r²SCAN+SOC gives gamma-Na₂UF₆ a magnetic moment of 0.21 μB/atom.
HSE06 hybrid DFT predicts that Ni₁₂AlAgCu₂ [No. 2] has a magnetic moment of 0.58 μB/atom.
SCAN+rVV10 gives CaMgCo₂Si₂ [No. 164] a magnetic moment of 0.18 μB/atom.
WC predicts that MnB [Cmcm] (+1.6% biaxial strain in the (010) plane) has a magnetic moment of 0.82 μB/atom. In experiments on unstrained MnB (Cmcm), the saturation moment per atom is 0.77 μB (10 K, vibrating-sample magnetometry).
N12 predicts that Fe₅Te₈ [No. 12] (constrained to the V₅Te₈ lattice) has a magnetic moment of 0.48 μB/atom.
HSE06 hybrid DFT predicts that CdMoF₆ [No. 148] (-1.6% isotropic strain within the (0001) plane) (remark: doubtful: it relaxed to a cell whose proportions differ from the given one's by over 8%) has a magnetic moment of 0.25 μB/atom.
HLE17 gives PbMn₂F₆ [No. 162] a magnetic moment of 1.11 μB/atom.
DFT (PBEsol) predicts that Co₇Ni₂Cu [No. 156] (uniaxial strain ε = -3.6% along [0001]) has a magnetic moment of 1.21 μB/atom.
DFT (PBEsol) predicts that LaNd₂SnO [No. 123] (-2% isotropic strain within the (001) plane) (remark: doubtful: the cells may be in different spin or electronic states, so their differences needn't come from the stated change) has a magnetic moment of 1.57 μB/atom.
DFT (PBEsol) predicts that BaOsFeO₆ [No. 162] (remark: doubtful) has a magnetic moment of 0.30 μB/atom.
rVV10 gives C₂₀H₁₆Br₄FeS₈Se₈ [No. 2] (-2.4% biaxial strain in (010), no Poisson relaxation) (remark: doubtful: the cell isn't fully relaxed) a magnetic moment of 0.08 μB/atom.
DFT (PBEsol) predicts that manganese selenide (MnSe) [No. 194] (remark: not the ground state) has a magnetic moment of 1.92 μB/atom.